Calculated properties

compound; space group; case; functional; remark; result; experiment
GaAlSe2; I4/mcm; -; LAK; -; formation energy -0.66 eV per atom; -
MnZnGa4O8; F-43m; +1% biaxial strain parallel to (111); r²SCAN; -; volume 10.7 Å³ per atom; -
NbTe2 (niobium ditelluride); P-6m2; ε_[1-100] = -1%, uniaxial; rVV10; -; theoretical band gap 0.00 eV; unstrained NbTe2 (phase not stated): band gap = 0 eV (metallic, no gap)
GeTeF6; R-3; -; PBEsol; -; volume 19.7 Å³ per atom; -
Mn6Al5Ge; Cmmm; -; SOGGA; -; "density of states within about 0.4 eV of the Fermi level 0.920 states/eV per atom; spin polarisation near the Fermi level -72.54 %; largest spin moment on one atom 1.943 μB"; -
ilmenite-type zinc metatitanate; R-3; -; rigid-ion Morse (force field); -; volume 10.4 Å³ per atom; -
PbO; P63mc; -; rev-vdW-DF2; -; volume 21.6 Å³ per atom; PbO (P4/nmm): volume = 19.68 Å³/atom (77 K, diffraction)
AlIn3Br12; C2; under biaxial strain of +2.4% in the (100) plane, other dimensions fixed; r2SCAN+D3(BJ); -; "energy relative to the unstrained cell 5.708 meV/atom; mean in-plane stress, positive in tension 1.268 GPa"; -
Sc2PdSb3; P-4m2; -0.75% biaxial strain parallel to (001); PBEsol; -; theoretical band gap 0.00 eV; -
RhNi4; I4/mmm; +2% biaxial strain parallel to (001); PBEsol+DMFT; -; "largest lasting moment of a d shell in the paramagnet 0.346 μB; largest instantaneous moment of a d shell 1.263 μB; mass enhancement of the quasiparticles 2.075"; -
CaZnTeSO8; P3m1; -; PET-OMat-S (machine-learned potential); -; volume 14.7 Å³ per atom; -
HgHfN2; P3m1; -; vdW-DF-C09; -; mean electron effective mass 0.12 electron masses; -
Ga5PAs4; Imm2; under biaxial strain of +3% in the (001) plane, other dimensions fixed; LDA; doubtful: the gap is so narrow that the bands may be crossed or inverted; theoretical smallest direct gap 0.143 eV; unstrained Ga5PAs4 (alloy, F-43m): band gap = 1.62 eV (300 K)
TaVPt2Se8; P-1; -; HSE06; -; net magnetic moment 0.17 μB per atom; -
MgLa2CoC; P4/mmm; under 6 GPa pressure; r²SCAN; -; volume 20.4 Å³ per atom; -
alpha-yttrium disilicate; P-1; ε_[001] = +0.5%, uniaxial; r²SCAN; -; "longest distance from Y to its first shell of neighbours 2.793 Å; mean transverse strain -0.136 %"; -